* Ti2FeHg [P4/nmm]: r²SCAN atomic volume 16.3 Å^3/atom
* monoclinic arsenic selenide [C2/m, No. 12]: r²SCAN+rVV10 atomic volume 24.2 Å^3/atom; vs experimental value: volume = 23.13 Å³/atom (diffraction)
* trigonal Ir<sub>3</sub>Sn<sub>4</sub>I<sub>2</sub> [P-3m1, No. 164]: r²SCAN atomic volume 26.0 Å^3/atom
* orthorhombic Rb<sub>2</sub>Nb<sub>40</sub>Sb<sub>11</sub>Te<sub>4</sub>I<sub>2</sub> [Imm2, No. 44]: PBEsol atomic volume 21.3 Å^3/atom
* orthorhombic AcAl<sub>4</sub> [Imma, No. 74]: r²SCAN atomic volume 22.5 Å^3/atom
* monoclinic LiAg<sub>3</sub>O<sub>4</sub> [P2<sub>1</sub>/c, No. 14]: r²SCAN atomic volume 12.4 Å^3/atom
* orthorhombic AgAl<sub>3</sub>P<sub>2</sub>S<sub>2</sub> [Pmc2<sub>1</sub>, No. 26]: r²SCAN atomic volume 20.9 Å^3/atom
* monoclinic Cs<sub>5</sub>As<sub>3</sub>O<sub>10</sub> [C2/c, No. 15]: r²SCAN+rVV10 atomic volume 20.7 Å^3/atom
* cubic Cu<sub>11</sub>ZnGa<sub>4</sub> [Pm-3m, No. 221]: r²SCAN atomic volume 12.3 Å^3/atom
* tetragonal Ba<sub>2</sub>La<sub>2</sub>Zn<sub>13</sub> [I4/mmm, No. 139]: r²SCAN+rVV10 atomic volume 21.6 Å^3/atom
* ScGa3O6 [R3]: r²SCAN atomic volume 10.1 Å^3/atom
* β-manganese(II) sulfide [F-43m, No. 216]: r²SCAN+rVV10 atomic volume 21.0 Å^3/atom; vs experimental value: volume = 21.95 Å³/atom (diffraction)
* SrBeF4 [I41/a]: r²SCAN atomic volume 12.2 Å^3/atom
* trigonal Ba<sub>8</sub>LaZn<sub>3</sub>Ta<sub>6</sub>O<sub>27</sub> [P-31m, No. 162]: r²SCAN atomic volume 13.7 Å^3/atom
* orthorhombic NbCoAl [Pnma, No. 62]: r²SCAN atomic volume 14.2 Å^3/atom
* monoclinic CsSc<sub>5</sub>Hf<sub>2</sub>Te<sub>12</sub> [C2/m, No. 12]: r²SCAN+rVV10 atomic volume 35.0 Å^3/atom